DFT results

According to r²SCAN, cubic YC (F4̄3m, #216) has a mass density of 4.141 g cm⁻³, a mean nearest-neighbor separation of 2.360 Å, a unit-cell edge length a of 5.450 Å and a d_min(Y–any atom) of 2.360 Å.
According to r²SCAN, UNiGa5 (P4/mmm) (remark: not the ground state; doubtful) has a largest single-site spin moment (m_max) of 2.201 μ_B.
According to MACE-MPA-0 (machine-learned potential), Ba2Ir3O8 (C2/m) (+1.2% biaxial strain in the (001) plane) has a strain energy of 1.183 meV/atom and an average in-plane stress (σ_xx + σ_yy)/2 (tensile > 0) of 0.997 GPa.
According to sX-LDA, S (I4/mmm) has an average volume per atom of 21 Å^3/atom. Experimentally, S (Fddd) has a volume of 25.76 Å³/atom (298 K, diffraction).
According to r²SCAN, rhombohedral In₇Te₁₀ (R32, #155) ((0001) plane strained biaxially by +1.5%, remaining dimensions unchanged) has a strain energy of 1.511 meV/atom and an average in-plane stress (σ_xx + σ_yy)/2 (tensile > 0) of 0.438 GPa.
According to GGA-PBEsol, monoclinic Rb₂H₄AsPO₈ (C2, #5) has an electron effective mass of 0.62 m_0.
According to GGA-PBEsol, tetragonal Ca₃Ga₂O₆ (I4/mmm, #139) (remark: without LO-TO splitting) has a highest phonon wavenumber at q = 0 (without LO–TO splitting) of 686 cm⁻¹.
According to SOGGA, tetragonal BaMgBiF (P4/nmm, #129) has an enthalpy of formation of -1.9 eV atom⁻¹.